First-principles data

Ca6As2PI3 (C2/m, monoclinic)
functional: DFT (LDA)
remark: doubtful: it includes the strain energy of another functional's geometry
ΔEf: -1.61 eV/atom

NbMo (Cmme)
functional: DFT-r2SCAN
B0: 219 GPa

Ga2AlP2As (I-4m2, tetragonal)
functional: DFT (LDA)
isotropic aggregate VS: 3.453 km/s
Debye temperature from elastic wave velocities: 415.7 K

ordered Hg0.5Zn0.5S (P63mc, hexagonal)
functional: DFT-PBEsol
lattice constant a: 3.954 angstrom
unit cell dimension c: 13.11 angstrom
volumetric mass density: 6.175 g/cc
avg. NN distance rNN: 2.375 angstrom

CaSn (Cmcm, orthorhombic)
functional: DFT-r2SCAN
mean atomic volume: 30.3 Å^3/atom

ordered In0.5Ga0.5N (P-4m2, tetragonal), (110) plane strained biaxially by +2%, remaining dimensions unchanged
functional: DFT-PBEsol
avg. NN distance rNN: 2.043 angstrom
min. Ga–1NN distance: 2.001 angstrom
distance from Ga to its farthest first-shell neighbor: 2.001 angstrom

NbW (P4/nmm, tetragonal), periodic 2/2 multilayer
functional: CHGNet 0.3.0 (machine-learned potential)
mean atomic volume: 17.2 Å^3/atom

ordered AlP0.5As0.5 (P-4m2, tetragonal), (001) in-plane biaxial strain of +4.5%
functional: PBEsol on HSE06 bands + spin-orbit coupling
μh (300 K, directional average): 417.4 cm² V⁻¹ s⁻¹
average hole mobility in the strained plane at 300 K: 307.7 cm² V⁻¹ s⁻¹
component of the hole mobility tensor normal to the strained plane at 300 K: 636.8 cm² V⁻¹ s⁻¹

bcc potassium
functional: DFT-PBEsol
B0: 4 GPa
experiment: bulk modulus = 3.2 GPa (experimental value quoted from Kittel's table)

Pt2Cu3 (P-3m1, trigonal)
functional: EAM (force field)
mean atomic volume: 13.8 Å^3/atom

ordered Mg0.5Zn0.5Se (P3m1, trigonal), (0001) in-plane biaxial strain of +2%
functional: PBEsol+D3
mean atomic volume: 24.6 Å^3/atom

α-CsCl (Pm-3m), at 6 GPa
functional: GW (G0W0 from PBE)
calculated minimum direct band gap: 7.265 eV
experiment: CsCl (Pm-3m) at ambient pressure: band gap = 8.4 eV (approximate, exciton absorption not clearly separated, optical absorption)